r2SCAN+U gives NaFe$_3$O$_5$ (#58) a net magnetization of 0.00 μB per atom.
r2SCAN predicts that BaBe2N2 (I4/mcm) has a ΔE$_f$ of -1.15 eV atom⁻¹.
r2SCAN gives SrRu$_2$O$_6$ (#162) a calculated density of 5.17 g/cm3, an E$_{hull}$ (compound itself excluded from the hull) of -46 meV atom⁻¹ and a cohesive energy of 5.16 eV atom⁻¹.
HSE06 gives YOsO$_4$ (#2) a computed electronic band gap of 2.12 eV.
r2SCAN gives Tl$_2$MgO$_4$ (#227) a net magnetization of 0.00 μB per atom.
LAK predicts that ordered SrMg$_{0.75}$Zn$_{1.25}$P$_2$ (#156) has an average volume per atom of 22.0 Å³/atom.
r2SCAN+rVV10 gives Bi$_2$PtO$_6$ (#163) a calculated density of 9.50 g/cm3, an E$_{hull}$ (compound itself excluded from the hull) of 52 meV atom⁻¹ and a cohesive energy of 4.15 eV atom⁻¹.
AFQMC on cohesion (against r2SCAN) gives PbGe$_2$O$_6$ (#162) an AFQMC correction to the cohesive energy of 0.08 eV atom⁻¹.
r2SCAN gives CaPbSb2O8 (P-1) a shear modulus of 79 GPa and a Young's modulus of elasticity of 204 GPa.
r2SCAN+rVV10 predicts that CuHfTaTe$_5$ (#14) has an average volume per atom of 28.8 Å³/atom.
r2SCAN predicts that the MoCo (010) surface (#11) has an E$_{vac}$ − E$_F$ of 4.81 eV.
r2SCAN+rVV10 gives PdHf$_2$O$_6$ (#150) an average volume per atom of 11.7 Å³/atom.
r2SCAN gives Zr$_3$MoN$_5$ (#26) a net magnetization of 0.00 μB per atom.
r2SCAN+U gives Ni$_2$MnGeO$_6$ (#146) a ΔE$_f$ of -1.59 eV atom⁻¹.
r2SCAN+rVV10 gives the (101) surface of CsBaBi (Pnma) a specific surface energy of 0.37 J m⁻².
r2SCAN+rVV10 gives Nb$_6$Mn$_6$BeGe$_5$ (#189) (remark: the magnetic order is undecided) a maximum magnetic moment on an individual atom of 3.15 Bohr magnetons, a μ_0M_s of 0.00 T, an absolute DOS spin polarization at E$_F$ of 0.00 % and a FM stabilisation energy against the most favourable competing order of -2.7 meV per magnetic atom.
r2SCAN gives Co2Pt3 (P4132) a ΔE$_f$ of -0.09 eV atom⁻¹.
r2SCAN predicts that Mn$_2$MoIn (#225) has a maximum magnetic moment on an individual atom of 3.66 Bohr magnetons, a μ_0M_s of 1.01 T and an absolute DOS spin polarization at E$_F$ of 40 %.
r2SCAN+D4 predicts that AgAl$_4$GeSb$_3$ (#215) has a calculated density of 4.71 g/cm3, an E$_{hull}$ (compound itself excluded from the hull) of 107 meV atom⁻¹ and a DOS at E$_F$ of 0.13 per eV per atom.
r2SCAN predicts that V$_3$SiC$_2$ (#194) has a computed electronic band gap of 0.00 eV.
r2SCAN predicts that Gd$_3$Ni$_2$Pb (#62) has an average volume per atom of 23.8 Å³/atom.
r2SCAN gives Ta$_2$Os$_3$In (#164) a ΔE$_f$ of -0.16 eV atom⁻¹.
r2SCAN gives Pd$_2$VSe$_6$ (#164) an average volume per atom of 22.8 Å³/atom.
HSE06 gives Bi$_2$UO$_6$ (bismuth uranate) (#71) a computed electronic band gap of 2.26 eV.
r2SCAN gives PdPt$_2$Au (#51) (remark: the magnetic order is undecided) a net magnetization of 0.11 μB per atom.
r2SCAN+rVV10 gives AgGa$_4$P$_3$Se$_2$ (#3) a ΔE$_f$ of -0.50 eV atom⁻¹.
When La2CuO4 (Cmce) is measured, the volume is 13.58 Å³/atom (diffraction). r2SCAN+U gives T-lanthanum cuprate (#139) an average volume per atom of 13.5 Å³/atom.
r2SCAN gives Fe3GaAs2 (R-3m) (remark: the magnetic order is undecided) a net magnetization of 1.26 μB per atom.
r2SCAN+U predicts that ZnW2O6 (Pmn21) has a net magnetization of 0.00 μB per atom.
r2SCAN+U predicts that Rb$_2$Fe$_2$O$_3$ (#8) has a net magnetization of 0.00 μB per atom.
r2SCAN, by a search for non-collinear orders gives Fe$_2$WO$_6$ (#160) a net moment μ$_{net}$ with unconstrained spin directions of 0.00 μB per formula unit.
r2SCAN+DMFT at 600 K predicts that Cu3SnO5 (Pna21) (double counting: following, bands: r2scan, kelvin: 600) has a magnetic-ion share of the DMFT DOS at the gap edge where that share is smaller (0 if gapless or if a wide band sets the gap) of 48 %.